Simulation summary

Q: What does PBE+SOC give for a sheet of MoReS2Se2?
A: The density of states within about 0.2 eV of the Fermi energy is 0.515 states/eV per atom.

Q: What does DFT-HSE06 give for a sheet of GaTe?
A: The conduction band minimum below the vacuum level is 3.4 eV.

Task: estimate the MACE-MPA-0 (machine-learned potential) result for cubic Pb₂ZrNbO₆ (Fm3̄m).
Answer: G_VRH 44.47 GPa, Hill Young's modulus E_H 121.9 GPa, C11 264.8 GPa, C12 103.8 GPa and C44 29.23 GPa

Q: What does DFT-PBEsol give for TaV3O8 (Cmmm)?
A: The max. atomic spin moment m_s is 1.356 μB.

Q: What does PBE+U give for Ba2GdInSe5 (Cmc21)?
A: The unit cell dimension a is 4.324 Å, the unit-cell parameter b is 19.21 Å and the c is 13.45 Å.
In the lab, Ba2GdInSe5 (Cmc21) shows a = 4.269, b = 18.79, c = 13.269 Å (153 K, diffraction, on the paper's own axes).

Q: What does DFT-PBEsol give for tetragonal Ba₂RuNbO₆ (P4/mmm) (+3% biaxial strain in the (110) plane)?
A: The total magnetic moment per atom is 0.1 μB per atom.

Q: What does DFT-PBE give for tetragonal Pt₆ZnSn (P4/mmm) (remark: without LO-TO splitting)?
A: The highest Γ-point phonon frequency is 179 cm-1.

Task: estimate the DFT-PBEsol result for wurtzite AlSb (remark: doubtful).
Answer: average ε_∞ 11.68 and mean long-wavelength refractive index 3.417
In experiments on AlSb (F-43m), the electronic permittivity is 10.2 (optical dielectric constant). In experiments on AlSb (zincblende, F-43m), the refractive index is 3.4 (300 K).

Q: What does HSE06@PBE give for orthorhombic Rb₄Cl₃Br (Pmmm) (on the lattice of Cs4Cl3Br)?
A: The calculated minimum direct band gap is 5.452 eV.

Task: estimate the DFT-PBEsol result for monoclinic Y₂ScInN₄ (P2/m) (-0.5% biaxial strain in the (010) plane) (remark: without LO-TO splitting).
Answer: highest Γ-point phonon frequency 577 cm-1

Task: estimate the DFT (LDA) result for tetragonal ScSnSe₂I (I4̄m2).
Answer: average electron effective mass 0.18 m_0

Q: What does LAK give for trigonal In₄Al₂N₃As₃ (P3m1)?
A: The density of states within about 0.4 eV of the Fermi energy is 0.090 states/eV per atom.

Q: What does DFT-r2SCAN give for cubic CuAl₃ (Pm3̄m)?
A: The theoretical density is 4.084 g/cc, the mean nearest-neighbour distance is 2.749 Å, the unit cell dimension a is 3.887 Å and the shortest interatomic distance involving Cu is 2.749 Å.

Q: What does MACE-MPA-0 (machine-learned potential) give for tetragonal CoNi (P4/mmm) (+1.5% biaxial strain in the (001) plane, other dimensions held)?
A: The energy relative to the unstrained structure is 6.493 meV/atom and the mean in-plane stress (negative in compression) is 6.045 GPa.

Task: estimate the DFT-PBEsol result for tetragonal In₃Al₂P₅ (I4̄m2).
Answer: hole effective mass m_h* harmonically averaged over directions 0.231 m_0

Task: estimate the DFT (LDA) result for CuI (P4/nmm) (+2% uniaxial strain along [110]).
Answer: mean atomic volume 25 A^3/atom
As measured, unstrained CuI (F-43m) has a volume of 29.08 Å³/atom (diffraction).

Task: estimate the DFT-PBEsol result for cubic Ti₄C₃N (Pm3̄m) (+1.5% uniaxial strain along [001]).
Answer: lowest zone-centre optic mode frequency (negative when imaginary) 281.3 cm-1

Q: What does DFT-PBEsol give for monoclinic Au₃Ag₂In₂Sn₃ (Pm)?
A: The density of states within about 0.2 eV of the Fermi energy is 0.383 states/eV per atom.

Q: What does DFT-PBE give for wurtzite GaP?
A: The bulk modulus B_0 is 76 GPa.
Measurements on GaP (F-43m) find a bulk modulus of 88.7 GPa.

Q: What does DFT-PBE give for HfZrNi2Al2 (P-62m) (remark: doubtful: it includes the strain energy of another functional's geometry)?
A: The E_form is -0.6 eV/atom.

Q: What does DFT-PBE give for monoclinic MgGeO₃ (Cm) (on the lattice of MgSiO3)?
A: The mean nearest-neighbour distance is 1.817 Å and the d_avg (Ge site to first-shell neighbours) is 1.835 Å.

Task: estimate the rev-vdW-DF2 result for trigonal CrVS₂Se₂ (P3m1).
Answer: total magnetic moment per atom 0.1 μB per atom

Q: What does DFT-HSE06 give for rhombohedral Ca₂AsF (R3̄m) (at 10 GPa)?
A: The calculated band gap E_g is 3.1 eV.

Q: What does DFT-PBEsol give for tetragonal CuGaI₄ (I4̄) (+2.25% biaxial strain in the (001) plane, other dimensions held)?
A: The hole effective mass m_h* harmonically averaged over directions is 0.801 m_0, the energy relative to the unstrained structure is 1.413 meV/atom and the mean in-plane stress (negative in compression) is 0.294 GPa.

Q: What does Tersoff (force field) give for high cristobalite (SiO₂) (at 4.5 GPa)?
A: The mean atomic volume is 18 A^3/atom.
As measured, SiO2 (Fd-3m) at ambient pressure has a volume of 15.04 Å³/atom (diffraction).

Task: estimate the DFT-r2SCAN result for tetragonal SiWSe₅ (I4mm) (remark: doubtful: it includes the strain energy of another functional's geometry).
Answer: E_form 0.3 eV/atom

Q: What does PET-MAD-S 1.6 (machine-learned potential) give for orthorhombic GaAlNBi (Pmm2) (remark: without LO-TO splitting)?
A: The highest Γ-point phonon frequency is 743 cm-1.

Q: What does PBE+D3(BJ) give for tetragonal Zr₂Pd₃AlCl₂ (I4̄m2) (at 1 GPa)?
A: The density of states within about 0.2 eV of the Fermi energy is 0.534 states/eV per atom.

Q: What does DFT-PBE give for rhombohedral CsLaS₂ (R3̄m)?
A: The lowest zone-centre optic mode frequency (negative when imaginary) is 54.43 cm-1.

Q: What does DFT-PBE give for trigonal Na₃BrI₂ (P3̄m1) (+3% biaxial strain in the (0001) plane)?
A: The unit cell dimension a is 4.630 Å, the c is 10.73 Å, the theoretical density is 3.358 g/cc, the mean nearest-neighbour distance is 3.195 Å, the smallest first-neighbour distance of iodine is 3.262 Å and the maximum distance from I to its first-shell neighbors is 3.263 Å.

Task: estimate the DFT (LDA) result for orthorhombic TiSi (Cmmm) (-3% uniaxial strain along [001]).
Answer: mean atomic volume 14 A^3/atom

Q: What does DFT-PBE give for tetragonal Sr₂ZrTiO₆ (I4/m)?
A: The E_form is -3.2 eV/atom.